First-principles data

r2SCAN run on PbSnSTe (space group P4/mmm) finished: cell parameter a = 4.371 Å, c-axis lattice parameter = 6.248 Å, density ρ = 6.754 g/cm^3, mean nearest-neighbour distance = 3.091 Å
PBE run on Ba2ZrTiO6 (space group P4/mmm), +1.5% biaxial strain in the (110) plane finished: cell parameter a = 5.839 Å, c-axis lattice parameter = 4.212 Å, density ρ = 5.897 g/cm^3, mean nearest-neighbour distance = 2.215 Å, shortest bond length from Ba to its first coordination sphere = 2.919 Å, maximum distance from Ba to its first-shell neighbors = 2.967 Å
PBE+U run on RbNiGe3O8 (space group C2) finished: cell parameter a = 9.319 Å, b-axis lattice constant = 13.98 Å, c-axis lattice parameter = 7.582 Å, angle β between the conventional lattice vectors a and c = 116.3 deg
PBE run on MnO2 (space group P42nm), -1% biaxial strain in the (001) plane finished: cell parameter a = 4.394 Å, c-axis lattice parameter = 2.892 Å, density ρ = 5.170 g/cm^3, mean nearest-neighbour distance = 1.868 Å, shortest bond length from Mn to its first coordination sphere = 1.868 Å, maximum distance from Mn to its first-shell neighbors = 1.900 Å; vs experiment: unstrained MnO2 (phase not stated): density = 5.2 g/cm³
LDA run on As1 In1, uniaxial [111] strain of -1.5% finished: cell parameter a = 6.013 Å, density ρ = 5.798 g/cm^3, mean nearest-neighbour distance = 2.595 Å, shortest bond length from In to its first coordination sphere = 2.595 Å, maximum distance from In to its first-shell neighbors = 2.607 Å, average lateral strain = 0.394 %; vs experiment: As1 In1 (F-43m): a = 6.06 Å (unstrained); unstrained As1 In1 (cubic, F-43m): density = 5.67 g/cm³ (298 K)
PBE run on orthorhombic Pb1 S1 Se1 Zn1 (space group Pmm2, orthorhombic) finished: cell parameter a = 4.139 Å, b-axis lattice constant = 5.559 Å, c-axis lattice parameter = 4.626 Å, density ρ = 5.984 g/cm^3, mean nearest-neighbour distance = 2.595 Å
PBEsol run on rhombohedral As3 Sn4 (space group R-3m, rhombohedral) finished: cell parameter a = 4.084 Å, c-axis lattice parameter = 35.85 Å, density ρ = 6.729 g/cm^3, mean nearest-neighbour distance = 2.802 Å, shortest bond length from Sn to its first coordination sphere = 2.763 Å, maximum distance from Sn to its first-shell neighbors = 2.988 Å; vs experiment: a = 4.09, c = 36.06 Å (laitakarite type)
PBEsol run on tetragonal Bi6 Na1 Y1 (space group P4/mmm, tetragonal), at p = 3 GPa finished: cell parameter a = 4.738 Å, c-axis lattice parameter = 9.839 Å, density ρ = 10.27 g/cm^3, mean nearest-neighbour distance = 3.350 Å, shortest bond length from Y to its first coordination sphere = 3.350 Å, maximum distance from Y to its first-shell neighbors = 3.414 Å
PBE run on orthorhombic Mn1 V1 Zr1 (space group Imma, orthorhombic), uniaxial [010] strain of -0.75% finished: cell parameter a = 5.069 Å, b-axis lattice constant = 5.140 Å, c-axis lattice parameter = 7.086 Å, density ρ = 7.092 g/cm^3, mean nearest-neighbour distance = 2.660 Å, shortest bond length from Mn to its first coordination sphere = 2.529 Å
PBE run on orthorhombic Ge1 Ho1 V1 (space group Pnma, orthorhombic) finished: cell parameter a = 7.144 Å, b-axis lattice constant = 3.866 Å, c-axis lattice parameter = 8.502 Å
PBE+D3(BJ) run on Sb3As5O12 (space group P1) finished: cell parameter a = 4.516 Å, b-axis lattice constant = 5.505 Å, c-axis lattice parameter = 13.20 Å, density ρ = 4.733 g/cm^3, mean nearest-neighbour distance = 1.844 Å
r2SCAN run on Ge2N2O (space group Cmc21), -1% uniaxial strain along [001] finished: cell parameter a = 9.355 Å, b-axis lattice constant = 5.785 Å, c-axis lattice parameter = 5.079 Å, density ρ = 4.574 g/cm^3, mean nearest-neighbour distance = 1.785 Å, shortest bond length from N to its first coordination sphere = 1.819 Å; vs experiment: Ge2N2O (Cmc21): a = 9.312, b = 5.755, c = 5.105 Å (diffraction, on the paper's own axes)